rock-salt LaN (space group No. 225) by GGA-PBEsol -> average volume per atom 18.1 A^3/atom; vs experiment: volume = 18.50 Å³/atom (diffraction)
SiF₄ (space group No. 217), under 6 GPa pressure by HSE06+D3 (remark: doubtful: two programs disagree under rVV10) -> dilatation ΔV/V -24.75 %
Li2Ga2STe3 (space group C2) by GGA-PBEsol -> E_f -0.69 eV per atom
Ru₂VSi (space group No. 225), under 5 GPa pressure by r2SCAN meta-GGA (remark: not the ground state; without LO-TO splitting) -> highest optical phonon frequency at Γ 312 1/cm
Zn₄MgTe₂Se₃ (space group No. 1) by r2SCAN meta-GGA -> CBM effective mass 0.14 m_0
Al₃Ga₂As₄P (space group No. 160) by r2SCAN meta-GGA -> ρ 4.096 g/cm^3, ⟨dNN⟩ 2.429 Å, a 3.983 Å, lattice constant c 48.77 Å, average nearest-neighbor distance at the 4-coordinate P site 2.406 Å
Al₃PtZr₂ (space group No. 65) by r2SCAN meta-GGA -> ρ 7.218 g/cm^3, ⟨dNN⟩ 2.835 Å, a 4.050 Å, b lattice parameter 12.59 Å, lattice constant c 4.135 Å, average nearest-neighbor distance at the 12-coordinate Zr site 2.947 Å
Tl₂Ba₂O₅ (space group No. 46), +2.4% biaxial strain parallel to (001), zero out-of-plane strain by HSE06 hybrid DFT -> E_strain 12.89 meV/atom, average in-plane stress (tensile positive) 4.459 GPa
ScBrI₂ (space group No. 8) by rVV10 (remark: doubtful) -> CBM effective mass 3.11 m_0
CuSr₂O₃ (space group No. 71), (010)-plane biaxial strain: +1% by r2SCAN meta-GGA -> density of states within about 0.2 eV of the Fermi energy 0.118 states/eV per atom, E_strain 1.801 meV/atom, average in-plane stress (tensile positive) 1.960 GPa
MgZrPdCu (space group F-43m) by r2SCAN meta-GGA -> E_f -0.43 eV per atom
Co₂La₂O₃S₂ (space group No. 139) by r2SCAN meta-GGA (remark: not the ground state; without LO-TO splitting) -> highest optical phonon frequency at Γ 500 1/cm